Simulation summary

compound  space group  system  experimental value  method  result
PdRuSi2  P4mm  -  -  r2SCAN meta-GGA  formation energy -0.45 eV per atom
As2O3  R3m  -  As2O3 (cubic, Fd-3m): density 3.865 g/cm³  HSE06+D3  lattice constant a 5.298 Å; density 3.558 g/cm³; mean distance to the nearest neighbour 1.795 Å; shortest distance from As to its first shell of neighbours 1.795 Å; longest distance from As to its first shell of neighbours 1.795 Å
InGa3Tl4Se8  P3m1  (0001) in-plane biaxial strain of -0.5%  -  optPBE-vdW  volume 30.0 Å³ per atom
Ba2Zn7Al  P-4m2  -  -  HSE06 hybrid DFT  formation energy -0.17 eV per atom
V8Ru3Pd  P4/mmm  -  -  DFT (PBEsol)  density of states within about 0.4 eV of the Fermi level 1.025 states/eV per atom; spin polarisation near the Fermi level 2.35 %; shear modulus (Hill average) 83.69 GPa; Young's modulus (Hill average) 224.8 GPa; elastic constant C11 366.2 GPa; elastic constant C12 189.3 GPa
NO2  P-1  at 4.5 GPa  NO2 (P21/c) at ambient pressure: volume 13.54 Å³/atom (228 K, diffraction)  r²SCAN+D3(BJ)  volume 10.5 Å³ per atom
Ti2FeCu  P4/mmm  -  -  r2SCAN meta-GGA  density of states within about 0.2 eV of the Fermi level 0.876 states/eV per atom; mean Fermi velocity 2.670 10⁵ m/s; shear modulus (Hill average) 60.60 GPa; Young's modulus (Hill average) 162.6 GPa; elastic constant C11 269.2 GPa; elastic constant C12 117.9 GPa
AlTaNi2  P4/mmm  -  -  DFT (PBEsol)  bulk modulus 200 GPa